Simulation summary

Compound, Symmetry, Case, Functional, Remark, Result, experimental value
NiCuAl, I4mm, -, MACE-MPA-0 (machine-learned potential), -, volume 12.1 Å³/atom, -
RuAl, Pm3̄m, in the RuSi lattice, PBEsol, -, electron-phonon coupling constant λ 0.337; electrons' mean free path at 300 K 10.61 nm, -
TiMoC, I4̄m2, -, PBEsol, -, "resistivity times mean free path, ρλ (in the basal plane) 14.03 10⁻¹⁶ Ω m²; resistivity times mean free path, ρλ (along c) 16.52 10⁻¹⁶ Ω m²; Poisson's ratio (Hill average) 0.290; longitudinal speed of sound in a polycrystal 7.152 km/s; transverse speed of sound in a polycrystal 3.888 km/s; elastic Debye temperature 554.5 K", -
HgMg2S3, P3m1, -, LDA, -, mean electron effective mass 0.15 m_e, -
rock-salt NbC, Fm3̄m, external pressure of 5 GPa, MACE-MPA-0 (machine-learned potential), -, volume 11.2 Å³/atom, NbC (Fm-3m) at ambient pressure: volume 11.16 Å³/atom (diffraction)
HfNbN₂, P6̄m2, -, revPBE, -, formation energy -1.41 eV/atom, -
hcp Cd, -, external pressure of 1 GPa, PBEsol, -, lowest optical phonon at the zone centre (negative if imaginary) 43.28 cm⁻¹, -
beta-MoB2, R-3m, "+1.5% biaxial strain in the (0001) plane, other dimensions held", PBEsol, -, "resistivity times mean free path, ρλ (along c) 7.017 10⁻¹⁶ Ω m²; energy relative to the unstrained cell 8.932 meV/atom; mean in-plane stress, positive in tension 10.15 GPa", -
Ti₃CdC, Pm3̄m, -, PET-OMat-S (machine-learned potential), -, longitudinal speed of sound in a polycrystal 6.823 km/s; transverse speed of sound in a polycrystal 4.098 km/s; elastic Debye temperature 543.9 K, -
zinc-blende CdSe, F-43m, -, LDA, -, theoretical band gap 0.56 eV, band gap 1.71 eV (zinc blende)
AlB2-type LuB2, P6/mmm, -, PBE, -, "resistivity times mean free path, ρλ (in the basal plane) 9.953 10⁻¹⁶ Ω m²; resistivity times mean free path, ρλ (along c) 11.96 10⁻¹⁶ Ω m²", -
WRu₂Al, Fm3̄m, -, LDA, -, density of states within about 0.2 eV of the Fermi level 0.948 states/eV per atom; mean Fermi velocity 2.634 10⁵ m/s, -
delafossite CuInO₂, -, -, PBEsol, -, lowest optical phonon at the zone centre (negative if imaginary) 125.5 cm⁻¹; mean lattice thermal conductivity at 300 K 26.79 W/(m K); lattice thermal conductivity across the c axis at 300 K 23.43 W/(m K); lattice thermal conductivity along the c axis at 300 K 33.51 W/(m K); mean lattice thermal conductivity at 300 K with a single isotope of each element 27.43 W/(m K), -
BaAlGeH, P3m1, external pressure of 4 GPa, PET-MAD-S 1.6 (machine-learned potential), -, lowest optical phonon at the zone centre (negative if imaginary) 125.9 cm⁻¹, -
CsCl-type TaMo, -, in the WMo lattice, AM05, -, density of states within about 0.2 eV of the Fermi level 0.525 states/eV per atom; mean Fermi velocity 8.867 10⁵ m/s, -
Ca₄SO₃, Pm3̄m, -, PBEsol, -, static dielectric constant 104.0, -
cubic perovskite BaRuO3, Pm-3m, -, r2SCAN, doubtful, net magnetic moment 0.46 μB/atom, saturation moment per atom 0.16 μB (3C cubic perovskite)
GaAlSb2, R-3m, -, PBEsol, -, density of states within about 0.2 eV of the Fermi level 0.519 states/eV per atom; mean Fermi velocity 9.252 10⁵ m/s, -
GaAl₂N₃, P3m1, -, GW (G0W0@PBE), -, theoretical smallest direct gap 4.432 eV, "GaAl2N3 (alloy, P63mc): band gap 4.87 eV (film, optical transmittance and reflectance)"
W3Nb, Pm-3m, -, r2SCAN, without LO-TO splitting, highest zone-center phonon frequency 229 cm-1, -
Mo₂AlN, P6₃/mmc, in the Ti₂AlN lattice, PBE, -, density of states within about 0.2 eV of the Fermi level 0.840 states/eV per atom, -
ordered Sn₀.₂₅Si₀.₇₅, P4̄m2, -, PBEsol, -, volume 23.2 Å³/atom, -
O3-NaRhO₂, R3̄m, -4.5% isotropic strain within the (0001) plane, revPBE, -, "energy relative to the unstrained cell 42.11 meV/atom; mean in-plane stress, positive in tension -13.17 GPa", -
CdZn₂Sb₂, P3̄m1, -, LAK, -, density of states within about 0.2 eV of the Fermi level 0.222 states/eV per atom, -
LiGa₂, Fm3̄m, -, PBEsol, -, density 4.824 g/cm³; mean distance to the nearest neighbour 2.539 Å; lattice constant a 5.863 Å; mean distance from the Li site to its 8 nearest neighbours 2.539 Å, -
rock-salt CaSe, Fm-3m, at 1 GPa, LDA, -, mean electron effective mass 0.36 m_e, -
BeSO₄, I4̄, "+2.4% biaxial strain in (001), no Poisson relaxation", HSE06@PBE, -, theoretical band gap 8.89 eV, -
In₂GaAs₃, P3̄m1, -, SCAN, doubtful, density of states within about 0.2 eV of the Fermi level 0.464 states/eV per atom, -
stishovite (SiO₂), -, -, PBEsol, -, lowest optical phonon at the zone centre (negative if imaginary) 216.7 cm⁻¹; mean lattice thermal conductivity at 300 K 82.84 W/(m K); lattice thermal conductivity across the c axis at 300 K 64.79 W/(m K); lattice thermal conductivity along the c axis at 300 K 119.0 W/(m K); mean lattice thermal conductivity at 300 K with a single isotope of each element 84.70 W/(m K), "thermal conductivity 80 W/(m K) (single crystal, 295 K, time-domain thermoreflectance)"
rock-salt CaS, Fm-3m, -, PBEsol, -, mean electron effective mass 0.40 m_e, -
BeZnSe₂, R3m, +1.5% isotropic strain within the (0001) plane, PBEsol, -, volume 20.1 Å³/atom, -
Al₃Ag, P4/mmm, -, PBE, doubtful, mean Fermi velocity 9.419 10⁵ m/s, -